DFT results

When NiCuZn₂ (space group Pmmm) (+1.2% biaxial strain in the (010) plane) is calculated with GGA-PBE, the mean atomic volume is 13 Å³ per atom.
When HfTi₂MoN₄ (space group P3m1) is calculated with GGA-PBE, the mean atomic volume is 10 Å³ per atom.
When FeCoB₂ (space group I4̄m2) (-0.5% uniaxial strain along [100]) is calculated with GGA-PBEsol, the mean atomic volume is 8 Å³ per atom.
When InN (P63mc) is measured, the volume is 15.39 Å³/atom (diffraction). We ran r²SCAN on wurtzite indium(III) nitride (space group P6₃mc) and found that its mean atomic volume is 16 Å³ per atom.
We ran MACE-MPA-0 (machine-learned potential) on CoNiSi₄ (space group R3̄m) and found that its mean atomic volume is 13 Å³ per atom.
When CoNiAl₂ (space group P4/mmm) (at 6 GPa) is calculated with PET-OMAD-S (machine-learned potential), the mean atomic volume is 11 Å³ per atom.
When MgHfFe₂Pt₂ (space group Imm2) is calculated with GGA-PBE, the mean atomic volume is 16 Å³ per atom.
When CdHgZnS₃ (space group P3m1) is calculated with Stillinger-Weber (force field), the mean atomic volume is 23 Å³ per atom.
When HfSnO₄ (space group P4̄m2) (at 3 GPa) is calculated with CHGNet 0.3.0 (machine-learned potential), the mean atomic volume is 11 Å³ per atom.
When SrHfSb₂Se₂ (space group P4mm) is calculated with r²SCAN, the mean atomic volume is 26 Å³ per atom.
When ZrCuSiAs (space group P4/nmm) (+1% biaxial strain in the (001) plane) is calculated with GGA-PBEsol, the mean atomic volume is 16 Å³ per atom.
We ran SevenNet-l3i5 (machine-learned potential) on PtNi2 (space group I4/mmm) and found that its mean atomic volume is 13 Å³ per atom.
When titanium monosilicide (space group Cmmm) (+2.4% biaxial strain in the (100) plane) is calculated with GGA-PBE, the mean atomic volume is 15 Å³ per atom.
We ran GGA-PBEsol on RbAsTe₂ (space group P4/mbm) and found that its mean atomic volume is 34 Å³ per atom.
We ran GGA-PBE on MgScAlO₄ (space group R3m) (+1% biaxial strain in the (0001) plane) and found that its mean atomic volume is 11 Å³ per atom.
In the lab, TaCo3 (Pm-3m) shows a volume of 12.36 Å³/atom (diffraction). When L12 TaCo3 (space group Pm-3m) is calculated with GGA-PBE, the mean atomic volume is 12 Å³ per atom.